Computed values

| formula | space group | system | theory | magnetic moment [Bohr magnetons per atom] | measured |
|---|---|---|---|---|---|
| TiMnGa2 | Pmmm | - | DFT-PBEsol | 0.56 | - |
| Fe$_3$CoPtNi intermetallic | Amm2, no. 38 | (0 1 0) surface, slab thickness = 3.7 Å | DFT-r2SCAN | 2.07 | - |
| FeNi$_2$ intermetallic | P2/m, no. 10 | (0 0 1) surface, slab thickness = 18.1 Å | DFT-PBEsol | 1.35 | - |
| (10$\bar{1}$0)-oriented L11 CuNi surface | R$\bar{3}$m, no. 166 | slab thickness = 4.3 Å | RPBE | 0.20 | - |
| EuAl$_2$Ga$_2$ intermetallic | I4/mmm, no. 139 | - | DFT-PBEsol | 1.40 | saturation moment per atom 1.4 μB (tetragonal ordered BaAl4-type, Al on 4d and Ga on 4e, single crystal, 1.8 K, magnetisation isotherms up to 7 T) |
| hafnium vanadium selenide HfVSe$_4$ | P2$_1$/c, no. 14 | (0 0 1) surface, slab thickness = 8.9 Å | DFT-PBEsol | 0.17 | - |
| Ti2TaNbO8 | Immm | - | MS2 | 0.13 | - |
| copper iron iodide CuFeI$_4$ | P2/m, no. 10 | free-standing 2D crystal, 2L | rev-vdW-DF2 | 0.76 | - |
| CoPd intermetallic | R$\bar{3}$m, no. 166 | (11$\bar{2}$0) surface, slab thickness = 9.4 Å | DFT-PBE | 1.12 | - |
| Fe$_3$Co$_2$Ni intermetallic | P$\bar{3}$m1, no. 164 | (11$\bar{2}$0) surface, slab thickness = 6.0 Å | DFT-PBE | 2.14 | - |
| Ti3CrN4 | C2/m | (010) surface, 4.4 Å film | DFT-r2SCAN | 0.30 | - |
| CoRhAl$_2$ intermetallic | P4/mmm, no. 123 | (1 1 0) surface, slab thickness = 10.4 Å | optB88-vdW | 0.02 | - |
| Fe$_2$CoNi$_3$ intermetallic | C2, no. 5 | (1 0 0) surface, slab thickness = 6.1 Å | DFT-PBE | 1.56 | - |
| titanium vanadium oxide TiVO$_4$ | P$\bar{4}$2$_1$m, no. 113 | - | r2SCAN+rVV10 | 0.17 | - |
| cesium molybdenum thallium fluoride Cs$_2$MoTlF$_6$ | Fm$\bar{3}$m, no. 225 | (1 1 0) surface, slab thickness = 6.8 Å | DFT (LDA) | 0.30 | - |
| CdMnS2 | Pmn21 | (100) surface, 4.1 Å film | DFT-PBE | 1.25 | - |